Formula	Space group	System	Functional	Remark	Result	lab value
ordered KTa₀.₅Nb₀.₅O₃	P4/mmm	uniaxial strain ∥ [001]: +2.4%, transverse dimensions constant	PBE	-	wavenumber of the lowest-lying optical phonon at the Brillouin zone centre (negative if imaginary) -279.1 cm^-1	-
B2 ScMg	Pm3̄m	-0.8% uniaxial strain parallel to [110]	r2SCAN	-	average volume per atom 23 Å³/atom	-
Pt₂O	P3̄m1	-	LDA	-	mean Fermi speed 2.988 10⁵ m/s	-
GeSn₂N₄	P2₁/m	+1.5% uniaxial strain parallel to [001]	r2SCAN	-	maximum first-shell bond length around nitrogen 2.065 Å; mean ε_trans -0.520 %	-
AlZnMn₂	P4/mmm	+0.75% [110]/[001] shear strain	PBE	-	net magnetic moment μ 1.3 μB/atom	-
MoW₂Se₉	P3̄m1	-	r2SCAN	-	formation energy per atom 0.2 eV atom⁻¹	-
ordered Cs₀.₅Li₀.₅TaO₃	Amm2	-	PBE	-	formation energy per atom -2.5 eV atom⁻¹	-
AuIn2Sb2	P-3m1	at 0.5 GPa	PBE	doubtful: the cell's symmetry or starting geometry may have kept it from a lower structure	a 3.398 Å; c 25.50 Å	-
ordered Mg₀.₂₅Cd₀.₂₅Zn₀.₅O	P3m1	P3m1 chemical order, 10% hetero-pairs	PBEsol	-	D_calc 5.341 g cm⁻³; mean nearest-neighbour (NN) spacing 2.004 Å; a 3.317 Å; c 21.63 Å	-
hafnium germanate	P4̄2₁m	-	PBEsol	-	computed minimum direct band gap 2.512 eV	-
Zn₃Cu₂O₅	R3m	-	PBE	-	formation energy per atom -1.0 eV atom⁻¹	-
Ge₅Si₉	Cm	-	GFN1-xTB (tight binding)	-	wavenumber of the lowest-lying optical phonon at the Brillouin zone centre (negative if imaginary) 69.81 cm^-1	-
bismuth telluride	R3̄m	(0001) plane strained biaxially by -2.25%	PBE+D3(BJ)	-	orientationally averaged effective hole mass (harmonic average) 0.060 m0; strain energy 7.472 meV atom⁻¹; average in-plane stress (σ_xx + σ_yy)/2 (tensile > 0) -1.563 GPa	unstrained Bi2Te3 (R-3m): hole mass = 0.2 m_e (300 K)
NiFe₄	Fmmm	(001) plane strained biaxially by +1%	EAM (force field)	-	average volume per atom 12 Å³/atom	-
beta-tridymite silica	-	-3% (112̄0) biaxial strain, out-of-plane dimension fixed	PBE	-	average in-plane stress (σ_xx + σ_yy)/2 (tensile > 0) -10.89 GPa	-
Ti₂SrPbO₆	Fm3̄m	-	PBE	-	computed minimum direct band gap 1.985 eV	-
Pd2HgAg	C2/m	-	MACE-MPA-0 (machine-learned potential)	-	average volume per atom 17 Å³/atom	-
TiLuSi₂O₇	C2/c	-	r2SCAN	-	average volume per atom 12 Å³/atom	-
ordered HfSSe₀.₅Te₀.₅	Cm	-	LDA	-	density of states N(E) averaged over approximately E_F ± 0.4 eV 0.183 states/eV per atom	-
ordered Cd₀.₈Hg₀.₂Se₀.₄Te₀.₆	Imm2	(100) plane strained biaxially by -1%	PET-OMat-S+D3(BJ) (machine-learned potential)	-	average volume per atom 32 Å³/atom	-
ordered Ta₀.₅Nb₀.₅W	P2/m	-	PBE+SOC	-	density of states N(E) averaged over approximately E_F ± 0.4 eV 0.667 states/eV per atom	-
wurtzite Si₀.₅Ge₀.₅	P6₃mc	-2.4% (0001) biaxial strain, out-of-plane dimension fixed	GW (G0W0 from PBE)	-	computed minimum direct band gap 1.323 eV	-
V₃Ta₃B₈	Cm	-	MACE-MPA-0 (machine-learned potential)	-	average volume per atom 10 Å³/atom	-
yttrium orthoferrite	P6₃/mmc	ferromagnetic configuration	TPSS	-	net magnetic moment μ 0.9 μB/atom	-
delafossite silver indium oxide	-	-	GW (G0W0 from PBE)	-	computed band gap 1.3 eV	band gap = 1.92 eV (α, delafossite)
germanium monoxide	-	freestanding sheet	r2SCAN	-	EA 2.5 eV	-
open-framework silicon (Si24)	-	-	SCC-DFTB (tight binding)	-	average volume per atom 22 Å³/atom	Si (Fd-3m): volume = 20.02 Å³/atom (298 K, diffraction)
pyrite-type PtP2	Pa-3	-	r2SCAN	-	average volume per atom 16 Å³/atom	volume = 15.40 Å³/atom (diffraction)
Hf₃N₂O₃	Cmcm	-2.25% uniaxial strain parallel to [100]	r2SCAN	-	orientationally averaged effective hole mass (harmonic average) 0.874 m0; strain energy 5.386 meV atom⁻¹; uniaxial stress (tension positive) -5.440 GPa	-
GaYN₂	R3̄m	-	GW (G0W0 from PBE)	-	computed band gap 2.2 eV	-
2H-germanium	-	lonsdaleite-type starting structure	Tersoff (force field)	-	C44 53.63 GPa; total energy with respect to the P63/mmc structure 0.00 meV atom⁻¹; VRH Poisson's ratio 0.195; empirical Vickers hardness estimate 8.770 GPa; longitudinal wave speed c_L in a polycrystal 5.362 km/s; S-wave velocity of the polycrystalline material 3.301 km/s	Ge (Fd-3m): Poisson's ratio = 0.207 (isotropic average of measured elastic constants), microindentation hardness = 800 kgf/mm² (single crystal), longitudinal speed of sound = 5.41 km/s, transverse speed of sound = 3.26 km/s
Zn₄Mg₃O₇	R3m	-	SevenNet-l3i5 (machine-learned potential)	-	average volume per atom 12 Å³/atom	-